Computed values

According to GGA-PBE, HfMgK₂O₄ [C2/m] (+2% uniaxial strain along [001]) has a volume per atom of 14.2 Å3/atom. According to PBE+D4, InLiK₄F₈ [C2/m] has a volume per atom of 17.1 Å3/atom. According to GFN1-xTB (tight binding), fluorite-type nickel disilicide (-3% uniaxial strain along [110]) has a volume per atom of 15.3 Å3/atom. When unstrained NiSi2 (Fm-3m) is measured, the volume is 13.17 Å³/atom (diffraction). At the MACE-MPA-0+D3(BJ) (machine-learned potential) level, Mg2SnSiO6 [R3] (+1.5% biaxial strain in the (10-10) plane) shows a volume per atom of 10.3 Å3/atom. According to PBE+D3(BJ), AlGaPSb [P3m1] (+2% biaxial strain in the (0001) plane) has a volume per atom of 25.3 Å3/atom. At the GFN1-xTB (tight binding) level, zinc-blende aluminum phosphide [F-43m] shows a volume per atom of 21.5 Å3/atom. According to rSCAN, rhombohedral Sb [R-3m] has a volume per atom of 31.8 Å3/atom. As measured, it has a volume of 30.14 Å³/atom (diffraction). At the GGA-PBEsol level, Sc₄GaN₅ [I4/m] shows a volume per atom of 10.9 Å3/atom. According to vdW-DF-cx, Cu₃AgO₂ [R-3m] (at 4 GPa) has a volume per atom of 13.5 Å3/atom. At the PET-MAD-S 1.6 (machine-learned potential) level, Hf3ZrO8 [P-4m2] (-2% biaxial strain in the (100) plane) shows a volume per atom of 10.9 Å3/atom. At the GGA-PBEsol level, Zn₂PdTi [Fm-3m] (+0.8% uniaxial strain along [110]) shows a volume per atom of 14.1 Å3/atom. According to revPBE, CsH₂SbO₄ [P2₁] has a volume per atom of 19.8 Å3/atom.